NiAuSn6Bi2 (#3) | PET-OMat-S (machine-learned potential) | volume per atom 26.0 Å3/atom
CsSe2O6 (#227) | MACE-MPA-0 (machine-learned potential) | volume per atom 13.9 Å3/atom
BiGaPAs (P3m1) | PBEsol | volume per atom 27.0 Å3/atom
wurtzite MgS | PBEsol | volume per atom 22.5 Å3/atom; vs experimental value: MgS (Fm-3m): volume 17.61 Å³/atom (diffraction)
A15 V3Ge, -1.5% biaxial strain in the (001) plane | LDA | volume per atom 12.5 Å3/atom; vs experimental value: unstrained V3Ge (Pm-3n): volume 13.48 Å³/atom (diffraction)
wurtzite BeTe | PET-OMat-S (machine-learned potential) | volume per atom 22.7 Å3/atom
CdSiO3 (#12), at 6 GPa | PET-OMAD-S (machine-learned potential) | volume per atom 10.3 Å3/atom; vs experimental value: CdSiO3 (P21/c) at ambient pressure: volume 12.62 Å³/atom (293 K, diffraction)
NbPCl (P-6m2) | PBE+D3(BJ) | volume per atom 17.9 Å3/atom
TiMo7 (#12) | PET-OMAD-S (machine-learned potential) | volume per atom 15.3 Å3/atom
HfF2I2 (#65) | PBE+D3(BJ) | volume per atom 30.9 Å3/atom
Pb2SnTiS6 (#38) | PBEsol | volume per atom 27.1 Å3/atom
Ti2Nb3Mo3 (#25), +2.4% biaxial strain in the (010) plane | PBE | volume per atom 17.0 Å3/atom
Y2TeO6 (#148) | PBEsol | volume per atom 17.2 Å3/atom; vs experimental value: Y2TeO6 (P212121): volume 13.08 Å³/atom (293 K, diffraction)
cubic perovskite BaNbO3 (#221) | PBEsol | volume per atom 13.5 Å3/atom; vs experimental value: volume 13.18 Å³/atom (diffraction)
ordered Hf0.25Zr0.75Se2 (#115) | GFN1-xTB (tight binding) | volume per atom 24.2 Å3/atom
NbWSi4 (#38) | PET-OMAD-S (machine-learned potential) | volume per atom 14.0 Å3/atom